Computed values

crystal  symmetry  system  theory  calculated bandgap energy [eV]  lab value
TlSbF4  C2  on the lattice of TlAsF4  vdW-DF3-opt2  3.80  -
RbCO3  R-3c  under biaxial strain of -1.2% in the (11-20) plane  LDA  0.00  -
Y2Cu2Sn  Cmmm  -  HISS  0.00  -
Sc3NiCu2  P4/mmm  -  MS0  0.00  -
C15 TaV2  Fd-3m  +1.6% biaxial strain in the (111) plane, other dimensions held  r²SCAN+D3(BJ)-ATM  0.00  unstrained TaV2 (C-15, Fd-3m): band gap = 0 eV (a metal, no gap)
CaMg7O8  P3m1  -  evGW0@r²SCAN  6.03  -
Nb2Ni4Al3Ge3  I4/mmm  -  HISS  0.00  -
InMoO4F  C2/m  -3% [001] uniaxial strain  PBEsol  3.91  -
TiAl3-type TaPd3  -  ε = +3.6% along [100], all other strain components zero  WC  0.00  -
RbSrMgIn  F-43m  -  vdW-DF-cx  0.00  -
Cu5Ge  R32  biaxially strained by +2.4% in the (0001) plane, cell otherwise fixed  HSE06  0.00  -
SrZrO3  Pnma  -  HSE06  5.32  -
Si5GeSn4  I-4m2  at p = 4 GPa  LDA  0.26  -
Li2ZrGeN2O2  Pmm2  -  HSE06  2.00  -
magnesium molybdate (MgMoO4)  Cmcm  -  HSE06  5.44  MgMoO4 (C2/m): band gap = 4.97 eV (single crystal, optical absorption edge)
CsCP  R3m  -  HSE06  4.22  -
TaW3N4  Cmm2  -  HSE06  0.00  -
Ca3Sn2PbTe6  C2/m  -  PBEsol  0.41  -
Cu3N  Pm-3m  +1.5% biaxial strain in the (001) plane  HSE06  1.05  unstrained Cu3N (anti-ReO3, Pm-3m): optical gap = 1.92 eV (UV-vis absorption)
InGa5As6  P31m  -  DD-RSH-CAM  1.07  -
LaFe2  Fd-3m  -  HSE06  0.00  -
Pb3WO6  C2/m  -  HSEsol  2.53  -
Ge2STe  Cm  +0.5% biaxial strain in the (001) plane  mTASK  0.80  -
Ta4W3Al  Pmmm  -  optB86b-vdW  0.00  -
YSc2AlN4  R-3m  -  HSE06  1.15  -
PtIr2Cu3  P-6m2  under biaxial strain of +1.5% in the (0001) plane  r²SCAN+SOC  0.00  -
Mg2ScNi3  P4/mmm  -  HSE12  0.00  -
SrAuCuGe2  I-4m2  under biaxial strain of +2.25% in the (001) plane  HSE12  0.00  -
AgCuAsO4  I-4  -  r²SCAN  0.53  -
rubidium tetrachlorozincate (Rb2ZnCl4)  I4/mmm  -  vdW-DF-cx  3.51  -
1T-platinum disulfide  -  at p = 3 GPa  QSGW  0.49  PtS2 (P-3m1) at ambient pressure: band gap = 0.95 eV
RuPt  P4/mmm  on the lattice of CoPt  LDA  0.00  -